First-principles data

spinel Sc2CdSe4 | BLYP | calculated E_gap 0.56 eV
Na3PS4 (I-42m) | HSE06 | calculated E_gap 3.86 eV [experiment: Na3PS4 (P-421c): band gap = 4.05 eV (powder, UV-vis diffuse reflectance)]
Y2Sc5GaN8 (P4/mmm), +2% biaxial strain in the (001) plane | HSE06 | calculated E_gap 1.12 eV
NbSe2 (niobium selenide), two-dimensional crystal, ΔL/L0 = +2.4% along the in-plane direction orthogonal to a shortest lattice vector, other dimensions clamped | PBEsol | calculated E_gap 0.00 eV
MgO (magnesium oxide) | PBE0@PBE | calculated E_gap 7.58 eV [experiment: band gap = 7.77 eV]
B1 CsF | PBE | calculated E_gap 5.26 eV [experiment: band gap = 10.0 eV]
InN (indium nitride) (Fm-3m, No. 225), constrained to the PrN lattice | LDA | calculated E_gap 0.00 eV [experiment: unstrained InN (P63mc): band gap = 0.69 eV]
ordered Mg0.5Zn0.5O (R-3m, No. 166), (0001) biaxial strain, ε∥ = +2%, ε⊥ = 0 | PBE | calculated E_gap 1.89 eV [experiment: Mg0.5Zn0.5O (alloy, P63mc): band gap = 4.5 eV (film)]
CaAl2HfO6 (calcium aluminum hafnium oxide) (P4/mmm, No. 123) | LDA (VWN) | calculated E_gap 2.13 eV
Al3P2N (Cmc2_1, No. 36) | HSE06@PBE | calculated E_gap 2.70 eV
NaBaIn3P4 (sodium barium indium phosphide) (P-43m, No. 215) | PBE+D4 | calculated E_gap 0.00 eV
KNbF6 (potassium niobium fluoride) (P4_2/mcm, No. 132) | PBEsol | calculated E_gap 5.56 eV